| crystal | symmetry | case | method | remark | result | expt. |
|---|---|---|---|---|---|---|
| trigonal TaZrHfN3 | No. 156 | - | SevenNet-0 (machine-learned potential) | - | Hill shear modulus 77.93 GPa; VRH Young's modulus 215.3 GPa; elastic stiffness coefficient c11 402.8 GPa; elastic stiffness coefficient c12 244.8 GPa; elastic stiffness coefficient c13 266.2 GPa; elastic stiffness coefficient c33 364.5 GPa | - |
| orthorhombic hafnium germanate (HfGeO4) | No. 65 | +2% biaxial strain in the (001) plane | DFT-LDA | - | ε(0) 21 | - |
| orthorhombic ZrHf2Lu | No. 25 | - | DFT (PBE) | - | polycrystalline shear wave velocity 2.224 km/s; elastic-constant Debye temperature TD 255.5 K | - |
| orthorhombic WVTaN3 | No. 38 | +1.2% uniaxial strain along [001] | DFT-LDA | - | DOS within ~0.2 eV of EF 0.417 states/eV per atom | - |
| alpha-cobalt sulfate | - | - | r2SCAN meta-GGA | - | V/N 11 Å3/atom | CoSO4 (Pnma): volume = 11.45 Å³/atom (diffraction) |
| trigonal lanthanum lutetium oxide (LaLuO3) | No. 156 | - | GW (G₀W₀@PBE) | doubtful | computed minimum direct band gap 4.995 eV | LaLuO3 (Pnma): optical gap = 5.6 eV (at an unstated temperature, on a single crystal) |
| tetragonal Al2NiRu | No. 123 | - | SevenNet-l3i5 (machine-learned potential) | without LO-TO splitting | ω_max(Γ) 318 1/cm | - |
| orthorhombic ordered Hf0.25Ti0.75Si | No. 47 | -2.25% uniaxial strain along [001] | r2SCAN meta-GGA | - | DOS within ~0.2 eV of EF 0.515 states/eV per atom; strain energy 4.296 meV atom⁻¹; σ (uniaxial, tension positive) -3.976 GPa | - |